r2SCAN+rVV10 gives CuCr2Te4 (Fd-3m) an atomic volume of 24.7 A^3/atom.
DD-r2SCANH with spin-orbit coupling gives LaI3 (Cmcm) a calculated E_gap of 3.03 eV. As measured, it has a band gap of 3.3 eV.
r2SCAN+U+rVV10 gives MoBrCl3 (P-1) an atomic volume of 25.8 A^3/atom.
DFT (r2SCAN) gives Na2PdF4 (P2_1/c) a decomposition energy per F2 released of 4.56 eV per molecule and a mass loss as F2 in the first decomposition step of 16.6 %.
r2SCAN+U gives CoVO3 (P-1) a largest atom-resolved magnetic moment of 2.53 μB and a saturation magnetisation μ_0M_s of 0.00 T.
a learned potential, quasi-harmonic to first order, on a structure that the potential relaxed and DFT didn't predicts that Na2CdO2 (Pna2_1) has an orientationally averaged coefficient of linear thermal expansion α at 300 K from a machine-learned interatomic potential of 23.5 10⁻⁶/K, a Grüneisen γ (300 K, ML potential) of 1.49, a (∂P/∂T)_V at 300 K from a machine-learned interatomic potential of 3.79 MPa/K, a lattice thermal expansion coefficient (1/a)(da/dT) at 300 K with an ML potential of 38.8 10⁻⁶/K, a coefficient of thermal expansion in the b direction at 300 K calculated with a machine learning interatomic potential of 37.5 10⁻⁶/K and a linear thermal expansion coefficient α_c at 300 K calculated with a machine learning interatomic potential of -5.8 10⁻⁶/K.
DFT (r2SCAN) gives Eu2HfO4 (P21/c) an atomic volume of 15.0 A^3/atom.
DFT (r2SCAN) predicts that Ce3PaSc2 (I41/amd) has an atomic volume of 26.0 A^3/atom.
PBEsol+DMFT on the frontier bands at 600 K, paramagnetic predicts that LiTiP2S6 (C2) (kelvin: 600) has a paramagnetic gap from DMFT on the frontier bands of 1.0 eV, a long-time local moment m_z (frontier-band DMFT, PM phase) of 1 μB and an instantaneous m_loc along one axis (DMFT, frontier bands) of 1 μB.
DFT (r2SCAN) predicts that CaBiAlO4 (I4mm) has a mass per unit volume of 6.86 g/cc, an energy above the lowest-energy combination of other phases of 70 meV/atom and a cohesive energy per atom of 5.29 eV atom⁻¹.
hybrid DFT (HSE06) gives KAlF4 (P4/mbm) a calculated direct band gap of 9.69 eV.
r2SCAN+rVV10 gives TlInO2Cl2 (P2/c) an O p character of the valence band edge of 80 %.
r2SCAN+U gives Rb3FeF6 (Fm-3m) a calculated E_gap of 3.90 eV.
DFT (r2SCAN) gives CsPaF6 (P-31c) a mass per unit volume of 4.03 g/cc, an energy above the lowest-energy combination of other phases of 36 meV/atom and a cohesive energy per atom of 5.37 eV atom⁻¹.
DFT (r2SCAN) predicts that EuZnH4 (I4_1/a) has a net magnetization of 1.17 μB per atom.
DFT (r2SCAN) predicts that Lu3MgH4 (P4/mmm) has a heat of formation of -0.56 eV atom⁻¹.